Simulation summary

compound & space group & case & experiment & theory & remark & result \\
\hline
Sn3SiC4 & P-43m & - & - & PET-OMAD-S (machine-learned potential) & - & G$_H$ 88.00 GPa; VRH-averaged elastic modulus E 220.2 GPa; Γ-point frequency of the computational cell's topmost phonon branch 668.5 cm^-1; energy relative to the composition-weighted average of SiC and SnC in their F$\bar{4}$3m forms 66.52 meV atom⁻¹; ν$_H$ 0.251; empirical Vickers hardness estimate 13.29 GPa \\
orthorhombic Ca$_5$Si$_3$ & Fmmm, no. 69 & nickel substituting for silicon ($\mathrm{Ni_{Si}}$) (8-fold site), on 1 of 12 sublattice sites & - & PBEsol & - & unit-cell edge length a 10.69 Å; b 10.69 Å; unit-cell edge length c 14.49 Å; avg. dopant–NN distance (8 neighbors) 3.172 Å; ΔV/V (per-atom volumes) -0.475 % \\
rhombohedral CoFeSi$_4$ & R$\bar{3}$m, no. 166 & - & - & PBE & - & volume 13 Å³/atom \\
monoclinic GaInZn$_2$Sc$_2$O$_8$ & Cm, no. 8 & - & - & LDA & doubtful: it includes the strain energy of another functional's geometry & E$_f$ -2.5 eV/atom \\
thortveitite-type cadmium diarsenate & - & - & volume = 13.55 Å³/atom (293 K, diffraction) & MACE-MPA-0 (machine-learned potential) & - & volume 15 Å³/atom \\
W2S3Se & R3m & neutral W vacancy (next to 3 S and 3 Se), 24-atom cell & - & r2SCAN+D3(BJ) & doubtful: the moment doesn't fit the electron count, so bands are partly filled on this k-mesh & M$_{tot}$ per cell 1.218 μB; largest on-site spin moment 0.196 μB \\
Au3Ag & R-3m & neutral Au vacancy (site 4 of 4), 32-atom cell & - & PBE & doubtful & DOS within ~0.4 eV of E$_F$ 0.325 states/eV per atom \\
MoSe2 & - & sheet, under -1% of biaxial strain in its plane & - & PBEsol & - & CBM depth below vacuum 3.8 eV \\
tetragonal Lu$_2$Si$_3$N$_4$O$_3$ & P$\bar{4}$2$_1$m, no. 113 & - & - & MACE-MPA-0 (machine-learned potential) & - & E$_f$ -2.2 eV/atom \\
body-centered cubic vanadium metal(110) surface & - & 12.6 Å thin film & V (bcc, Im-3m): mean surface energy = 2.5 J/m² & PBEsol & - & surface energy γ 2.7 J/m² \\
NbFeSb & F-43m & Pb substituting for Sb, 1 in 8 & undoped NbFeSb (F-43m): band gap = 0.41 eV (room-temperature FTIR reflectance) & r2SCAN & - & calculated largest eigenvalue gap in the neighborhood of the Fermi level 0.698 eV; calculated energy gap between occupied and unoccupied states 0.000 eV \\
monoclinic Ni$_2$GeSi(001) surface & P2$_1$, no. 4 & 13.8 Å thin film & - & PBEsol & - & DOS within ~0.2 eV of E$_F$ 0.436 states/eV per atom \\
CsFeS2 & Imm2 & - & - & r2SCAN & - & calculated largest eigenvalue gap in the neighborhood of the Fermi level 1.363 eV; calculated energy gap between occupied and unoccupied states 1.363 eV \\
Th2S3-type titanium sesquioxide(001) surface & - & 4.1 Å thin film & - & AM05 & doubtful: it includes the strain energy of another functional's geometry & surface energy γ 1.9 J/m² \\
Tl3VSe2S2 & Fmm2 & - & - & PBEsol & - & E$_f$ -0.5 eV/atom \\
triclinic AlMnO$_3$ & P$\bar{1}$, no. 2 & - & - & r2SCAN & - & largest on-site spin moment 3.184 μB \\
Sb2SSeI2 & Pmc21 & sheet, 1 layer & - & PBE+D3(BJ) & - & average nearest-neighbor distance ⟨d$_{NN}$⟩ 2.752 Å; thickness between the outermost atoms 11.28 Å; unit-cell edge length a 4.096 Å; b 8.745 Å \\
hexagonal Ga$_2$SeS & P$\bar{6}$m2, no. 187 & neutral gallium vacancy ($\mathrm{V_{Ga}}$) (next to 1 Ga and 3 S), 32-atom supercell, elemental reference states & - & PBEsol+D3(BJ) & doubtful: it includes the strain energy of another functional's geometry & formation energy 3.4 eV \\
rhombohedral InScN$_2$ & R$\bar{3}$m, no. 166 & zinc substituting for indium ($\mathrm{Zn_{In}}$), on 1 of 8 sublattice sites & - & r2SCAN+rVV10 & - & calculated largest eigenvalue gap in the neighborhood of the Fermi level 1.454 eV; calculated energy gap between occupied and unoccupied states 0.000 eV \\
NaCl-type indium(III) phosphide(110) surface & - & 5.8 Å thin film & bulk InP (sphalerite, F-43m): band gap = 1.35 eV (at Γ) & rev-vdW-DF2 & - & calculated energy band gap 0.0 eV \\
orthorhombic PbCsBrCl$_2$ & Pmn2$_1$, no. 31 & - & - & LDA & - & m$_e$* 0.78 m₀ \\
indium gallium aluminum antimonide In$_3$GaAlSb$_5$ & R3m & - & - & PET-OMat-S (machine-learned potential) & - & bulk modulus 39 GPa \\
hexagonal Cd$_3$Se$_2$Te & P6$_3$mc, no. 186 & silver substituting for cadmium ($\mathrm{Ag_{Cd}}$) (next to 4 Se), on 1 of 18 sublattice sites & - & r2SCAN & - & unit-cell edge length a 4.414 Å; unit-cell edge length c 21.88 Å; avg. dopant–NN distance (4 neighbors) 2.659 Å; ΔV/V (per-atom volumes) -0.668 % \\
Nb$_2$PdSe$_3$S$_3$ & - & freestanding sheet & - & PBE & - & E$_f$ -0.8 eV/atom \\
rhombohedral SnSb$_2$Te$_4$ & R$\bar{3}$m, no. 166 & freestanding sheet, 1 monolayer & - & r2SCAN+rVV10 & - & CBM depth below vacuum 4.2 eV \\
rhombohedral PbSb$_2$Te$_4$ & R$\bar{3}$m, no. 166 & - & - & r2SCAN & - & calculated energy band gap 0.5 eV \\
CsI & Fm-3m & (001) surface, 11.4 Å film & CsI (Pm-3m): ionisation energy = 6.45 eV (photoelectric threshold) & PBEsol & - & VBM depth below vacuum 5.5 eV \\
rutile stannic oxide & P4$_2$/mnm, no. 136 & neutral tin vacancy ($\mathrm{V_{Sn}}$), Sn-rich environment, 24 atoms per supercell & - & PET-OMat-S+D3(BJ) (machine-learned potential) & - & formation energy 12.3 eV \\
tetragonal hafnium dioxide(100) surface & P4$_2$/nmc, no. 137 & 7.1 Å thin film & bulk HfO2 (monoclinic, P21/c): smallest direct gap = 5.61 eV (powder, 300 K, diffuse reflectance) & rev-vdW-DF2 & - & calculated smallest valence-to-conduction band gap at the same k-point 3.693 eV \\
rhombohedral GaInS$_3$ & R3c, no. 161 & - & GaInS3 (P61): band gap = 2.73 eV (imaging spectroscopic ellipsometry) & PBE+D3(BJ) & - & calculated energy band gap 0.4 eV \\
triclinic triarsenic acid & P$\bar{1}$, no. 2 & - & - & PBEsol+D3(BJ) & - & m$_e$* 0.56 m₀ \\
tetragonal indium(II) telluride(101) surface & - & 11.0 Å thin film & - & PBE & - & average nearest-neighbor distance ⟨d$_{NN}$⟩ 2.906 Å; vertical distance between the film's topmost and bottommost nuclei 9.667 Å; shortest interatomic distance d$_{min}$ 2.691 Å \\